First-principles data

Formula  Symmetry  Case  Method  Remark  Result  measured
Mn2Pd4SnSb  R-3m  -  rev-vdW-DF2  -  electronic density of states near the Fermi level (within about 0.4 eV) 0.507 states/eV per atom; spin polarisation near the Fermi level -16.54 %; largest local magnetic moment (spin contribution) 3.874 μ_B  -
RhMg2  I4/mmm  neutral Mg-site vacancy (V_Mg), 27-atom supercell  r2SCAN  -  mean radial displacement of the defect's first coordination shell (positive outward) -0.021 Å; displacement d_max of the most displaced host atom 0.149 Å  -
MoTi3C4  R-3m  neutral Ti antisite on the Mo site (Ti_Mo), 32-atom supercell  HSE06  -  electronic density of states near the Fermi level (within about 0.4 eV) 0.183 states/eV per atom  -
CoSi  C2/m  -  HSE06  -  electronic density of states near the Fermi level (within about 0.4 eV) 0.297 states/eV per atom  -
Na3H2I  -  (100) film, about 9 Å thick (on the ordered crystal's own axes), with Rb for the outermost Na  HISS  -  calculated direct band gap 3.926 eV  -
chalcopyrite AlCuSe2  -  Nb atom occupying a Cu lattice site (Nb_Cu), substituted fraction x = 1/10  HSE06  -  calculated largest eigenvalue gap in the neighborhood of the Fermi level 0.825 eV; calculated HOMO-LUMO energy gap ΔEHL 0.465 eV; cell spin magnetic moment 4 μ_B; largest local magnetic moment (spin contribution) 2.264 μ_B  undoped AlCuSe2 (chalcopyrite, I-42d): band gap = 2.7 eV (298 K)
RhSbO4  P21/c  (010) surface, 6.9 Å film  BLYP  doubtful: the gap is so narrow that the bands may be crossed or inverted  calculated direct band gap 0.235 eV  -
La2Cu3Ga4Al  P-4m2  -  HSE06  -  electronic density of states near the Fermi level (within about 0.4 eV) 0.374 states/eV per atom  -
Cd5S3SeTe  Imm2  (010) surface, 6.4 Å film  PET-OMat-S+D3(BJ) (machine-learned potential)  -  surface energy 0.49 J m⁻²  -
LiBrF4  I-4  S substituting for Br, 12.5% S  r2SCAN  -  calculated largest eigenvalue gap in the neighborhood of the Fermi level 2.382 eV; calculated HOMO-LUMO energy gap ΔEHL 2.382 eV  -
PtFe2Ta(100) slab  I-4m2  7.4 Å slab  MACE-MPA-0 (machine-learned potential)  -  surface energy 2.53 J m⁻²  -
SrMgAuAg  R3m  (11-20) surface, 7.0 Å film  HSE06  -  workfunction 3.41 eV  -
Sc2S3  Fddd  Mo atom occupying a Sc lattice site (Mo_Sc) (site 1 of 2), substituted fraction x = 1/16  r2SCAN  -  length of lattice vector a 7.412 Å; unit-cell edge length b 10.40 Å; lattice constant c 22.00 Å; average bond length at the dopant site (6 nearest neighbors) 2.528 Å; relative change in volume per atom -0.766 %  -
eitelite MgNa2C2O6  -  neutral Mg-site vacancy (V_Mg), 44-atom supercell  HSEsol  -  calculated largest eigenvalue gap in the neighborhood of the Fermi level 5.904 eV; calculated HOMO-LUMO energy gap ΔEHL 0.066 eV; cell spin magnetic moment 2 μ_B; largest local magnetic moment (spin contribution) 0.144 μ_B  -
SnAl3V12  Fm-3  -  PBEsol  -  formation enthalpy -0.13 eV atom⁻¹  -
Al6PtNiCo4  C2/m  -  HSE06  -  magnetic moment 0.30 μB/atom  -
PdScMg2(110) slab  F-43m  9.4 Å slab  PET-OMat-S (machine-learned potential)  -  surface energy 0.80 J m⁻²  -
Pt8V  I4/mmm  Ge atom occupying a Pt lattice site (Ge_Pt) (next to 10 Pt and 2 V), substituted fraction x = 1/24  HSE06  doubtful: it includes the strain energy of another functional's geometry  ΔE_sub -0.80 eV  -
SnLiRbCl6(11-20) slab  P312  6.5 Å slab  HSE12  doubtful: it includes the strain energy of another functional's geometry  surface energy 0.07 J m⁻²  -
PtRu4Sc5(101) slab  P4/mmm  9.4 Å slab  r2SCAN  -  average nearest-neighbor distance 2.660 Å; separation of the film's two opposite outermost atomic planes 8.673 Å; smallest interatomic separation 2.586 Å  -
AlNb2TaB8  P6/mmm  W atom occupying a Ta lattice site (W_Ta), substituted fraction x = 1/4  r2SCAN  -  length of lattice vector a 3.045 Å; lattice constant c 13.49 Å; average bond length at the dopant site (12 nearest neighbors) 2.417 Å; relative change in volume per atom -0.322 %  -
InAg2MgBa  I-4m2  Sr atom occupying a Ba lattice site (Sr_Ba), substituted fraction x = 1/5  HSE06  -  ΔE_sub 0.05 eV  -
CaGeO3 perovskite  Pnma  S atom occupying an O lattice site (S_O) (4-fold site), substituted fraction x = 1/24  r2SCAN  -  ΔE_sub 4.82 eV  -
Al8Ge  I4/mmm  neutral Al-site vacancy (V_Al) (next to 11 Al and 1 Ge), supercell size: 27 atoms, chemical potential limit: Ge-rich  PBEsol  doubtful  formation energy 0.60 eV  -
Fe2P2O7  C2/m  Ge atom occupying a P lattice site (Ge_P), substituted fraction x = 1/6  r2SCAN  doubtful: the cells may differ in a second way, such as a distortion that only some of them made, so their differences needn't come from the stated change  length of lattice vector a 6.518 Å; unit-cell edge length b 8.407 Å; lattice constant c 4.577 Å; relative change in volume per atom 1.347 %  -
NbGaO4(110) slab  Pnc2  8.5 Å slab  HSE06  -  calculated direct band gap 4.732 eV  -
WV3(110) slab  Fm-3m  8.5 Å slab  PBEsol  -  calculated VBM–CBM gap 0.00 eV  -
Sc4GeSe3  I4/mmm  neutral N at an interstitial site (N_i), 32-atom supercell, elemental reference states  mBEEF  doubtful: it includes the strain energy of another functional's geometry  formation energy 0.02 eV  -
Cu3TiS4  P-43m  Cl atom occupying a S lattice site (Cl_S), substituted fraction x = 1/16  LDA  -  electronic density of states near the Fermi level (within about 0.4 eV) 0.621 states/eV per atom  -
Ga2Pt2ScCa  P-3m1  Hf atom occupying a Sc lattice site (Hf_Sc), substituted fraction x = 1/6  LDA  doubtful: it includes the strain energy of another functional's geometry  ΔE_sub 0.37 eV  -
BiGdO3  Cm  neutral O-site vacancy (V_O) (site 4 of 4), 30-atom supercell  PBEsol  -  calculated largest eigenvalue gap in the neighborhood of the Fermi level 1.503 eV; calculated HOMO-LUMO energy gap ΔEHL 0.851 eV  undoped BiGdO3 (fluorite-type cubic, Fm-3m): band gap = 2.25 eV (powder, UV-Vis diffuse reflectance)
Ni5Mn(100) slab  Cmmm  5.2 Å slab  PBEsol  -  electronic density of states near the Fermi level (within about 0.2 eV) 1.685 states/eV per atom; spin polarisation near the Fermi level -37.14 %; largest local magnetic moment (spin contribution) 3.699 μ_B  -